DFT results

DFT (PBE) gives rhombohedral PbSnSe₂ [R3̄m, rhombohedral] a V/N of 28.8 Å³ per atom.
MEAM (force field) predicts that alpha-Ti [P6₃/mmc, hexagonal] (-1.6% (0001) biaxial strain) has a V/N of 17.3 Å³ per atom. Measurements on unstrained Ti (P63/mmc) find a volume of 17.66 Å³/atom (diffraction).